Simulation summary

DFT-PBEsol predicts that hexagonal ordered Na$_{0.5}$Li$_{0.5}$S (space group P6$_3$/mmc) (-3% biaxial strain parallel to (0001)) has a volume of 18.3 Å³ per atom. DFT-PBEsol gives orthorhombic ZnGaAlO$_4$ (space group Imma) a volume of 9.9 Å³ per atom. DFT-PBE predicts that an atomically thin sheet of ZnIn$_2$S$_4$ (uniaxial Δa/a$_0$ = +1.5%, with a the shortest lattice vector) has an energy relative to the unstrained cell of 0.953 meV/atom and a uniaxial stress, positive in tension of 1.132 N/m. GLLB-SC predicts that trigonal Bi$_6$Te$_5$Se (space group P3m1) ((0001) plane strained biaxially by -3%, remaining dimensions unchanged) (remark: doubtful: the k-points may have missed a band edge, or a crossing of bands) has a calculated smallest direct gap of 0.299 eV. PBE+D3(BJ) predicts that trigonal TaPtS$_2$Se$_2$ (space group P-3m1) has a volume of 19.6 Å³ per atom. DFT-PBE gives tetragonal Li$_2$SrNb$_2$O$_7$ (space group I4/mmm) (-1% biaxial strain parallel to (001)) a lattice constant a of 3.940 Å, a lattice constant c of 18.59 Å, a density of 4.596 g/cm³, a mean distance to the nearest neighbour of 2.041 Å, a shortest distance from Nb to its first shell of neighbours of 1.886 Å and a longest distance from Nb to its first shell of neighbours of 2.132 Å. Experimentally, unstrained Li2SrNb2O7 (I4/mmm) has a = 3.958, c = 18.011 Å (diffraction). DFT-HSE06 predicts that cubic Ba$_2$ZrTiO$_6$ (space group Fm-3m) has a calculated band gap of 3.80 eV. In the lab, Ba2ZrTiO6 (alloy, Pm-3m) shows a band gap of 3.3 eV (diffuse reflectance). revPBE gives L12 Ni$_3$Fe (space group Pm-3m) a density of states within about 0.2 eV of the Fermi level of 0.729 states/eV per atom, a mean Fermi velocity of 3.085 10⁵ m/s, a spin polarisation near the Fermi level of -58.62 % and a largest spin moment on one atom of 2.904 μB. In the lab, it shows an ordered moment of 3.1 μB (single crystal, for Fe, 300 K, atomically ordered, neutron scattering). optB88-vdW gives BaSrP4O12 (space group P2/m) (+0.75% shear strain between [100] and [010]) a calculated band gap of 5.09 eV. DFT-r2SCAN gives Sb4Se3SI4 (space group Pm) (+1% uniaxial strain along [100]) (remark: doubtful: it includes the strain energy of another functional's geometry) an energy relative to the unstrained cell of -2.141 meV/atom. DFT-PBE gives monoclinic ordered Sc$_{0.6}$In$_{0.4}$N (space group C2/m) (uniaxially strained by -0.5% along [001]) a volume of 12.2 Å³ per atom. DFT-PBE predicts that hexagonal ZrMoN$_2$ (space group P-6m2) (P = 10 GPa) has a calculated band gap of 0.00 eV. TPSS gives TlPbI3 (space group Cmcm) (remark: doubtful: it includes the strain energy of another functional's geometry) a formation energy of -0.73 eV per atom. PET-OMAD-S+D3(BJ) (machine-learned potential) predicts that orthorhombic Cu$_3$VSe$_2$S$_2$ (space group Cmm2) has a volume of 18.7 Å³ per atom. DFT-r2SCAN predicts that orthorhombic ordered Si$_{0.375}$Ge$_{0.625}$ (space group Pmm2) (+0.75% biaxial strain parallel to (100)) has a volume of 21.9 Å³ per atom. DFT (LDA) gives CdSc2O4 (space group Fd-3m) (remark: doubtful: it includes the strain energy of another functional's geometry) a formation energy of -3.14 eV per atom. r2SCAN+rVV10 gives hexagonal MoSeTe (space group P-6m2) (remark: doubtful: it includes the strain energy of another functional's geometry) a formation energy of -0.48 eV per atom. SCAN predicts that tetragonal KPb$_2$Br$_5$ (space group I4/mcm) (remark: doubtful: it includes the strain energy of another functional's geometry) has a formation energy of -1.37 eV per atom. SevenNet-l3i5 (machine-learned potential) gives Ru3CoAl6 (space group P3m1) (-0.5% uniaxial strain along [1-100]) a volume of 15.1 Å³ per atom. DFT-PBEsol predicts that trigonal TiO$_2$ (space group P3$_2$21) (uniaxially strained by +0.8% along [1-100]) has an electron effective mass of 1.15 electron masses. Experimentally, unstrained TiO2 (anatase, I41/amd) has an electron mass of 1 m_e (smallest effective mass, slightly oxygen-deficient). LAK gives tetragonal PtPd$_2$ (space group I4/mmm) (uniaxially strained by +2% along [100]) a calculated band gap of 0.00 eV. PBE+U gives K3FeF6 (space group Fm-3m) a lattice constant a of 8.933 Å. DFT-r2SCAN predicts that tetragonal Cu$_2$Cd$_2$N (space group P4/mmm) (P = 6 GPa) has a lattice constant a of 3.848 Å, a density of 8.326 g/cm³, a mean distance to the nearest neighbour of 2.191 Å, a shortest distance from Cu to its first shell of neighbours of 1.924 Å, a longest distance from Cu to its first shell of neighbours of 1.924 Å and a change in volume of -7.061 %. MACE-MPA-0 (machine-learned potential) gives tetragonal CoNi$_3$Si$_8$ (space group P4/mmm) a formation energy of -0.40 eV per atom. AM05 predicts that γ′-Fe4C (space group Pm-3m) has a magnetic moment of 1.61 μB per atom. SevenNet-l3i5 (machine-learned potential) predicts that Y2ScInN4 (space group R3m) (-1.2% biaxial strain in the (0001) plane) has an energy relative to the unstrained cell of 4.497 meV/atom and a mean in-plane stress, positive in tension of -4.478 GPa. PET-MAD-S 1.6 (machine-learned potential) gives tetragonal CuZn$_2$ScS$_4$ (space group I-42m) a volume of 20.2 Å³ per atom. DFT-PBE predicts that YbMg2Bi2 (space group P-3m1) (-2.4% biaxial strain in the (0001) plane) has a volume of 29.1 Å³ per atom. In experiments on unstrained YbMg2Bi2 (P-3m1), the volume is 29.57 Å³/atom (173 K, diffraction). EAM (force field) predicts that dhcp Au (uniaxially strained by -0.75% along [0001]) has an energy relative to the unstrained cell of 0.369 meV/atom and a uniaxial stress, positive in tension of -0.924 GPa. DFT-r2SCAN predicts that orthorhombic Ba$_4$Sc$_2$Ni$_2$O$_9$ (space group Fmmm) has a largest spin moment on one atom of 1.330 μB. HSEsol+SOC predicts that tetragonal CaCdO$_2$ (space group P4/mmm) has a calculated smallest direct gap of 2.739 eV. As measured, Cd0.5Ca0.5O (alloy, Fm-3m) has an optical gap of 2.83 eV. rigid-ion Morse (force field) gives tetragonal ordered Mg$_{0.75}$Zn$_{0.25}$O (space group P4/mmm) (-3.6% axial strain along [001] at fixed cross-section) an energy relative to the unstrained cell of 13.71 meV/atom and a uniaxial stress, positive in tension of -14.09 GPa.